Task: estimate the RPBE on rescaled r2SCAN geometries result for a substrate-free layer, 0.56 nm thick, parallel to the (100) plane of platinum silicide [Pnma, no. 62] (8 atomic layers, both faces Si-terminated and cut 0.96 Å above the next Pt layer, 300 K, current along [010]) (remark: not checked against measurements).
Answer: ballistic Landauer conductance per unit width at μ − EF = -0.2 eV 5.88 G₀/nm, ballistic Landauer conductance per unit width at μ − EF = -0.1 eV 6.27 G₀/nm, ballistic Landauer conductance per unit width at μ − EF = +0.1 eV 4.58 G₀/nm and ballistic Landauer conductance per unit width at μ − EF = +0.2 eV 4.47 G₀/nm

Q: What does ωB97M-V//ωB97X-D3(BJ) give for the gas-phase dissociation Co(CO)(NO)(SMe2)⁺ → Co(NO)(SMe2) + CO⁺ (remark: not checked against measurements; spin-contaminated)?
A: The ΔE_diss(0 K) is 9.02 eV.

Q: What does r2SCAN+rVV10//rev-vdW-DF2 give for scission of surface-bound SiCl₂SiCl₃ into surface-bound SiCl₃ and SiCl₂ on the Co/Si termination of CoSi₂(110) (remark: the same calculation in rev-vdW-DF2 missed its lab check)?
A: The transition-state energy relative to the adsorbed reactant is 0.55 eV.

Task: estimate the PBE0-D3(BJ)//ωB97X-D3(BJ) result for the gas-phase dissociation Ru(chd)(CO) → Ru(chd) + CO (chd: 1,3-cyclohexadiene) (remark: not checked against measurements).
Answer: D_0 2.47 eV

Q: What does r2SCAN on r2SCAN+rVV10 geometries give for a Cl atom (in Cl2Ga; bonded to Ga, and to Al of the surface) of reacted GaCl3 (split into Cl2Ga (on Al and Ni) and Cl (on Al and Ni)) on bare NiAl(110) (coverage 1.08 per nm²) (remark: other products may be lower)?
A: The Q_Bader of Cl (ground state) is -0.71 e, the final-state partial charge on Cl from Bader analysis, including the charge of the core hole is -0.07 e and the ΔN_Bader of the adsorbate (core-hole state minus ground state, overestimates charge transfer) is 0.57.

Task: estimate the LAK on r2SCAN geometries result for an O atom (bonded to 2 In and 2 Zn; 2.95 Å from the defect) at an O vacancy (charge 0; the missing O was bonded to 2 In and 1 Ga; nearest metals Ga at 1.1 Å, In at 2.0 Å, In at 3.0 Å, Zn at 3.2 Å and In at 3.6 Å) in InGaZnO₄ (amorphous, quench rate = 270 K/ps) (remark: such values missed their lab check; a learned potential made the glass; includes a lasting rearrangement of the glass).
Answer: NQCC C_Q for ¹⁷O 1.94 MHz

Q: What does r2SCAN-D4//ωB97X-D3(BJ) give for the dissociative (e,2e) reaction of gas-phase MoHCl leading to neutral MoCl and the H⁺ ion (remark: not checked against measurements)?
A: The 0 K thermochemical threshold energy is 16.05 eV.

Task: estimate the scalar-relativistic r2SCAN result for the Rh–Hf pair (neutral atoms, isolated) (lowest electronic state found, relative to the separate atoms) (remark: not checked against measurements; lacks spin-orbit coupling, which matters here).
Answer: potential energy of interaction with the atoms 1.1 Å apart 127.1 eV, potential energy of interaction with the atoms 1.2 Å apart 75.19 eV, potential energy of interaction with the atoms 1.3 Å apart 43.38 eV, potential energy of interaction with the atoms 1.4 Å apart 23.56 eV, potential energy of interaction with the atoms 1.5 Å apart 11.31 eV and potential energy of interaction with the atoms 1.6 Å apart 3.843 eV

Q: What does r2SCAN on r2SCAN+rVV10 geometries give for a Si atom (bonded to 2 Cl, and to O of the surface) of intact adsorbed SiCl2 on amorphous SiO₂ surface at a coverage of 4.1 OH per nm² (coverage 0.69 per nm²) (remark: one small patch, and a learned potential made the glass; the surface is metastable, as it has a lower form; at best metastable, as a reacted form is lower)?
A: The Q_Bader of Si (ground state) is 1.55 e, the final-state partial charge on Si from Bader analysis, including the charge of the core hole is 1.53 e and the ΔN_Bader of the adsorbate (core-hole state minus ground state, overestimates charge transfer) is 0.26.

Q: What does r2SCAN+rVV10 give for tetragonal (P42/nmc) ZrO2 with La on 12.5% of the cation sites, Ti on 6.25% of the cation sites and compensating vacancies on 3.12% of the O sites (stress-free, one quasi-random Zr26La4Ti2O62 cell) (remark: not checked against measurements; the tetragonal cell is distorted, and is tetragonal only on average)?
A: The smallest pseudocubic lattice constant is 5.147 Å, the pseudocubic lattice parameter bpc, with apc ≤ bpc ≤ cpc is 5.187 Å and the longest edge of the pseudocubic cell is 5.193 Å.

Task: estimate the r2SCAN + Boltzmann transport with a constant mean free path result for La₅Pb₃As [P6₃/mcm, no. 193] (r2SCAN structure) (remark: not checked against measurements; its Fermi surface is small, so slight doping could change this greatly).
Answer: orbital MR (B ⊥ I, Bλ = 100 T nm, three-axis average) 8.6 %, orbital MR (B ⊥ I, Bλ = 1000 T nm, three-axis average) 270 %, orbital magnetoresistance with field parallel to current (average of three axes, B times mean free path = 100 T nm) 2.5 % and orbital magnetoresistance with field parallel to current (average of three axes, B times mean free path = 1000 T nm) 19 %

Q: What does optB88-vdW//rev-vdW-DF2 give for the reaction CH3CHCH2* → CH3CCH2* + H* on N-terminated ε-TaN(10-11) (remark: not checked against measurements)?
A: The ΔE_rxn (species adsorbed separately) is -0.54 eV.

Task: estimate the LAK with a full core hole on r2SCAN geometries result for an O atom (neighbours Ga at 1.93 Å (which has 4 O), Zn at 1.98 Å (4 O), Zn at 1.99 Å (5 O), In at 2.17 Å (6 O); 2.52 Å from the defect) at an O vacancy (charge 0; the missing O was bonded to 1 In, 1 Ga and 2 Zn; nearest metals Zn at 1.5 Å, Ga at 1.7 Å, In at 1.9 Å, Zn at 2.6 Å and Zn at 3.6 Å) in amorphous phase of In-Ga-Zn-O with 2:1:2 cation stoichiometry (1 eV broadening, energy scale calibrated to ZnO's measured peak) (remark: not checked against measurements; a learned potential made the glass).
Answer: σ_peak (O K-edge absorption, 1st of 2 peaks) 1.06 Mb and O K-edge XAS peak cross-section (peak 2 of 2) 0.39 Mb

Q: What does HSE06 on r2SCAN geometries give for an O atom (bonded to 4 In; 3.49 Å from the defect) at interstitial H (charge -1; as a hydroxyl; nearest metals In at 2.6 Å, In at 2.6 Å, In at 2.8 Å, In at 2.9 Å and In at 3.0 Å) in amorphous phase of In-Ga-Zn-O with 10:1:1 cation stoichiometry (remark: such values missed their lab check; a learned potential made the glass; it may ionize in a larger cell; metals trap two of the electrons, and in HSE06 such forms are almost never as stable as charge +1; includes a lasting rearrangement of the glass)?
A: The NQCC C_Q for ¹⁷O is -1.83 MHz.

Task: estimate the transition-state theory on optB88-vdW//r2SCAN+rVV10 (no better than guessing on published processes) result for the initial uptake of MoCl5 after the inhibitor (dimethylamino)trimethylsilane (100 Pa; a layer with a one-molecule gap in each cell wherever it stays) on clean (111) surface of copper in comparison with amorphous SiO₂ bearing 4.1 OH per square nanometer (precursor at 10 Pa) (remark: r2SCAN+rVV10 missed its lab check on sticking probabilities; first steps on ideal surfaces, not a film's selectivity; one patch of a glass that a learned potential made; the slab has a lower form; this approach missed its lab check on selectivity).
Answer: log10 uptake rate on Cu(111) minus log10 uptake rate on SiO₂ at 250 °C 5.6

Task: estimate the r2SCAN+rVV10 result for an F atom (bonded to Si of the surface; one of 2 alike) of reacted F2 (split into 2 × F (on Si)) on hydrogen-terminated silicon (110) with one hydrogen atom on each outermost silicon atom (coverage 0.80 per nm²) (remark: other products may be lower).
Answer: adsorbate–substrate bond distance d(F–Si) 1.60 Å and Δz above the uppermost heavy atom of the adsorbate-free surface 2.6 Å

Q: What does r2SCAN on r2SCAN+rVV10 geometries give for a C atom (in C9H17HfN2O3; bonded to 3 H and N; one of 4 alike) of the adsorbed product of the step O-Hf(C5H5)(NMe2)2* + O3 → O-Hf(NMe2)2(C5H5O3)* (earlier: HfCp(NMe2)3 binds at O-H and loses NMe2 as HNMe2) on hydroxylated monoclinic HfO2(-111), with 2.3 terminal OH and 2.3 bridging OH per nm² (coverage 0.76 per nm²) (remark: the product may have lower forms)?
A: The Q_Bader of C (ground state) is 0.29 e, the final-state partial charge on C from Bader analysis, including the charge of the core hole is -0.81 e, the ΔN_Bader of the adsorbate (core-hole state minus ground state, overestimates charge transfer) is 0.14 and the range of initial-state C 1s core-level shifts among like atoms (max − min) is 0.34 eV.

Q: What does LDA on r2SCAN+rVV10 geometries give for La substituting for Hf paired with an O vacancy at the 180° domain wall on (010) in polar orthorhombic (Pca2₁) HfO₂ (with the tetragonal pattern reversed and the polar layers in register, which is locally Pbca, charge +1, defect at (0, 0, 0) and (0.25, -0.25, 0.25) of the non-polar parent's cell, 3-fold O site, one defect per 53 Å² of wall) (remark: not checked against measurements; the defect's form is only metastable; uncorrected for its images' field, which can attract the wall)?
A: The magnitude of the defect energy difference between the two domains is 0.301 eV.

Q: What does transition-state theory on optB88-vdW//r2SCAN+rVV10 give for the reaction [C6H13S]* + Ru(EtCp)2 → EtCp* + [C6H13S]Ru(EtCp) (Ru(EtCp)2 = bis(ethylcyclopentadienyl)ruthenium) at a full inhibitor layer of hexanethiol (bound by HexSH → C6H13S* + ½ H2; 5.7 per nm²) on bare Ru(0001) slab (1.57 nm² cell, gas at 10 Pa) (remark: not checked against measurements; an inhibitor lifts off the surface, over an unknown barrier; from a constrained structure, not a true saddle; the final products' energy is unknown; with estimated vibrations)?
A: The log10 of the net rate per site in s⁻¹ at 150 °C, ignoring competing reactions is -78.1, the log10 of the net rate per site in s⁻¹ at 250 °C, ignoring competing reactions is -63.5 and the log10 of the net rate per site in s⁻¹ at 350 °C, ignoring competing reactions is -53.5.

Q: What does LAK + Landauer transport give for the Σ13 (510)[001] symmetric tilt grain boundary in rock-salt TiN (remark: the same calculation in r2SCAN missed its lab check on pure metals' clean boundaries)?
A: The specific resistance is 2.02 fΩ m², the ⟨R⟩, average electron reflection probability is 70.0 % and the G/A (Landauer) is 0.3475 ×10¹⁵ S/m².

Task: estimate the B2GP-PLYP-D3(BJ)//ωB97X-D3(BJ) result for the electron-induced fragmentation of gas-phase MoI into I⁺, a neutral molybdenum atom and 2 outgoing electrons (remark: not checked against measurements; includes a large, rough spin-orbit shift).
Answer: 0 K thermochemical threshold energy 13.00 eV

Task: estimate the DFT-r2SCAN result for Cl solute at the bcc Mo Σ5 (001) twist grain boundary (one solute atom per 0.99 nm²) (remark: not checked against measurements).
Answer: E_seg^FS (substitutional site in bulk Mo → most stable site on either fracture surface, negative = bound) -6.56 eV

Task: estimate the ωB97X-D3(BJ) result for gaseous NHF2⁺ (doublet, cation of: difluoroamine).
Answer: Hirshfeld partial charge on nitrogen 0.34 e, Hirshfeld partial charge on hydrogen 0.29 e, Hirshfeld charge q(F) per atom 0.18 e, Hirshfeld spin density on N 0.63, Hirshfeld spin density on H 0.03 and Hirshfeld ρs per F atom 0.17

Task: estimate the optB88-vdW//rev-vdW-DF2 result for the elementary step *TaBr → *Ta + *Br on the Si-terminated (101̄2) surface of TaSi₂ (remark: this method puts whole depositions too far uphill).
Answer: ΔE_rxn (species adsorbed separately) 1.23 eV

Q: What does transition-state theory on rev-vdW-DF2//r2SCAN+rVV10 give for the reaction O-H* + HfCp2Cl2 → O-Hf(C5H5)2Cl* + HCl (HfCp2Cl2 = dichlorobis(cyclopentadienyl)hafnium) on amorphous Al2O3 with 7.2 OH per nm² (1.11 nm² cell, gas at 10 Pa) (remark: this method missed its lab check on sticking probabilities; no saddle was found; one patch of a glass that a learned potential made; the slab has a lower form; with estimated vibrations)?
A: The log10 of the net rate per site in s⁻¹ at 150 °C, ignoring competing reactions is 4.1, the log10 of the net rate per site in s⁻¹ at 250 °C, ignoring competing reactions is 4.1, the log10 of the net rate per site in s⁻¹ at 350 °C, ignoring competing reactions is 4.0 and the log10 of the net rate per site in s⁻¹ at 450 °C, ignoring competing reactions is 3.9.

Q: What does optB88-vdW//rev-vdW-DF2 give for the surface dissociation step CHCCHC(ad) → 2 CHC(ad) on iridium(211) (remark: not checked against measurements)?
A: The ΔE_rxn (species adsorbed separately) is -0.88 eV.

Task: estimate the RPBE//r2SCAN+rVV10 result for the removal of one surface atom as Cu(g) on initially bare Cu(100), after adsorbing 15.8 H per nm² (1.01 nm² cell) (remark: not checked against measurements; a rebuilt layer, which a real surface needn't reach; an upper bound).
Answer: removal energy at the easiest site found, with any ligands taken from the surface 2.84 eV

Q: What does harmonic transition-state theory on r2SCAN+rVV10//rev-vdW-DF2 give for CH₃F* dissociation to CH₃* + F* at the (110) surface of tungsten (remark: the same calculation in rev-vdW-DF2 missed its lab check on barriers)?
A: The base-10 logarithm of the forward reaction rate constant in s⁻¹ at 200 °C is 5.5, the base-10 logarithm of the forward reaction rate constant in s⁻¹ at 300 °C is 6.9, the base-10 logarithm of the forward reaction rate constant in s⁻¹ at 400 °C is 7.9, the 300 °C reverse rate constant per site at unit coverages, log10(k/s⁻¹) is -14.4 and the log10 of the reaction probability per incident gas molecule at 300 °C is -4.2.

Task: estimate the DFT-HSE06 result for interstitial O₂ in amorphous In-Ga-O (In:Ga = 1:2) (at a site beside a void where it rests at charge 0 as a triplet O2 molecule, with O bonded to Ga at 2.26 Å, and O bonded to no metal) (remark: a learned potential made the glass; not checked against measurements, and a related check on crystals missed; one site in one model).
Answer: (0/2−) defect level below the bottom of the conduction band 0.85 eV, (0/1−) defect level below the bottom of the conduction band 1.27 eV and (1−/2−) defect level below the bottom of the conduction band 0.44 eV

Q: What does DFT-r2SCAN give for V₂CAs [P6₃/mmc, no. 194]?
A: The a-axis lattice constant is 3.109 Å and the unit-cell edge length c is 11.252 Å.
When it is measured, a = 3.113 Å (powder, X-ray diffraction).

Q: What does PBE0-D3(BJ)//ωB97X-D3(BJ) give for the gas-phase dissociative electron attachment e⁻ + EtOH → C2H5 + OH⁻ (parent molecule: ethanol) (remark: not checked against measurements)?
A: The 0 K thermochemical threshold energy is 2.26 eV.

Q: What does TASK give for O vacancy near the amorphous Al₂O₃/amorphous InGaZnO₄ interface (2.0 Å into the amorphous Al2O3 from interface 2, at a site bonded to 2 Al) (remark: one site in one model; not converged with the cell's size; a lower structure may be missing; the same calculation in HSE06 missed its lab check)?
A: The effective correlation energy U_eff at charge state +1 is -1.93 eV.